DFT results

We ran WC on MnCo2Zn4 (space group No. 166) and found that its density of states N(E) averaged over approximately EF ± 0.2 eV is 0.573 states/eV per atom, its electron spin polarization in an energy window around EF is -2.20 % and its maximum site-projected spin moment is 3.096 Bohr magnetons. We ran SevenNet-0 (machine-learned potential) on Na3TaSeS3 (space group No. 8) and found that its V/N is 30 Å³ per atom. We ran DFT-PBEsol on SnPb3S8 (space group No. 148) (remark: doubtful: the cell and its end members may not have kept one structure) and found that its alloy formation enthalpy from the Pa-3 parent compounds PbS2 and SnS2 is -0.788 meV per atom. We ran HSE06+D3 on HfBr4 (space group No. 13) and found that its calculated E_gap is 4.4 eV. When Au2CdSnS4 (space group I-42m) is calculated with PET-OMAD-S (machine-learned potential), the V/N is 24 Å³ per atom. When Mg2Al2S3Te2 (space group No. 164) is calculated with MACE-MPA-0+D3(BJ) (machine-learned potential), the bulk modulus B0 is 40 GPa. When HfNbSi (space group No. 46) is calculated with DFT-PBEsol, the enthalpy of formation is -0.7 eV/atom. When Hf2V (space group P4/nmm) is calculated with rVV10, the calculated E_gap is 0.0 eV. We ran RPA@r2SCAN on Ti2RhNi (space group P4/mmm) (remark: doubtful: it includes the strain energy of another functional's geometry) and found that its enthalpy of formation is -0.5 eV/atom. When Co5Ge (space group No. 10) is calculated with r2SCAN+rVV10, the density of states N(E) averaged over approximately EF ± 0.4 eV is 0.733 states/eV per atom, the electron spin polarization in an energy window around EF is -54.61 % and the maximum site-projected spin moment is 1.788 Bohr magnetons. We ran DFT-HSE06 on PbMgSnS3 (space group Imm2) and found that its calculated min. direct gap is 1.464 eV and its directional harmonic mean hole mass ⟨1/mh*⟩⁻¹ is 0.312 m0. When CoPtNi2GeSi (space group No. 99) is calculated with DFT-HSE06, the calculated E_gap is 0.0 eV. When Li2ZnGeS4 (space group No. 121) is calculated with DFT-r2SCAN, the V/N is 20 Å³ per atom. Measurements on Li2ZnGeS4 (Pc) find a volume of 19.84 Å³/atom (296 K, diffraction). When InAl3N4 (space group No. 38) (+1.5% biaxial strain in the (001) plane) is calculated with DFT-PBEsol, the softest optical mode frequency at q = 0 (negative if unstable) is 135.3 1/cm, the mean phonon thermal conductivity κph at a temperature of 300 K is 76.08 W/m·K and the κl,avg (300 K, no isotope scattering) is 76.53 W/m·K. We ran DFT-PBEsol on CsKSe (space group No. 12) (on the lattice of CsTlSe) and found that its softest optical mode frequency at q = 0 (negative if unstable) is 21.89 1/cm, its average high-frequency dielectric constant is 3.980 and its directionally averaged long-wavelength refractive index is 1.995. We ran DFT-r2SCAN on Y2SSe2 (space group No. 71) and found that its V/N is 28 Å³ per atom. We ran DFT-HSE06 on TlSbF4 (space group No. 5) (+1% biaxial strain in the (001) plane) and found that its calculated E_gap is 5.5 eV. When AlCu (space group No. 11) is calculated with DFT-PBEsol, the electron-phonon coupling constant λ is 0.308 and the electronic mean free path at T = 300 K is 18.53 nm. When Ti3SO5 (space group P31m) is calculated with GFN1-xTB (tight binding), the V/N is 12 Å³ per atom. When cinnabar (HgS) (space group No. 154) (+1.6% biaxial strain in the (11-20) plane) is calculated with r2SCAN+D4+SOC, the E_strained − E_unstrained is 1.726 meV per atom and the direction-averaged in-plane stress σip (positive for tension) is 0.690 GPa. When In4GaP5 (space group No. 82) is calculated with MACE-MPA-0 (machine-learned potential), the shear modulus (VRH average) is 30.91 GPa, the Young's modulus (Voigt–Reuss–Hill average) is 80.93 GPa, the C11 is 105.2 GPa, the C12 is 49.65 GPa, the C13 is 57.47 GPa and the C33 is 96.00 GPa. We ran DFT-PBEsol on davemaoite (CaSiO3) (space group No. 221) (+2% uniaxial strain along [001], other dimensions held) and found that its E_strained − E_unstrained is 3.677 meV per atom and its uniaxial stress (tension positive) is 6.840 GPa. We ran DFT-PBEsol on SrCaBeP2 (space group No. 36) and found that its enthalpy of formation is -1.0 eV/atom. When BaIn2Te2Se2 (space group No. 5) is calculated with DFT-PBEsol, the enthalpy of formation is -0.9 eV/atom. We ran DFT-PBEsol on Al2BP3 (space group Imm2) (+2.25% biaxial strain in the (001) plane) and found that its cell parameter a is 3.665 Å, its unit-cell edge length b is 11.18 Å, its cell parameter along the c axis is 5.151 Å, its ρ is 2.481 g/cm^3, its nearest-neighbor distance averaged over all atoms is 2.130 Å and its minimum distance from Al to its nearest neighbors is 2.344 Å. We ran DFT-r2SCAN on MgZnO2 (space group No. 166) (+0.8% uniaxial strain along [0001]) and found that its calculated E_gap is 2.9 eV. Experimentally, MgZnO2 (alloy, P63mc) has a band gap of 4.5 eV (film). We ran DFT-PBEsol on MgMo2O4 (space group No. 227) (at 3 GPa) and found that its density of states N(E) averaged over approximately EF ± 0.4 eV is 0.461 states/eV per atom. When Ba2ZnTeO6 (space group No. 225) is calculated with SevenNet-0 (machine-learned potential), the V/N is 14 Å³ per atom. We ran PET-OMAD-S (machine-learned potential) on CsTlBr2 (space group No. 166) and found that its C44 is 12.20 GPa, its ν_VRH is 0.331, its vL (polycrystal) is 2.239 km s⁻¹, its isotropic aggregate VS is 1.126 km s⁻¹ and its Debye characteristic temperature from elastic data is 109.6 K. We ran HSE06+BSE on InAl2N3 (space group No. 44) and found that its n(589 nm) with excitonic effects is 2.374. When BaSn2S3 (space group No. 164) is calculated with TM, the directional harmonic mean hole mass ⟨1/mh*⟩⁻¹ is 0.399 m0. When Sn2GeSi (space group Fmm2) is calculated with DFT-PBEsol, the enthalpy of formation is 0.2 eV/atom.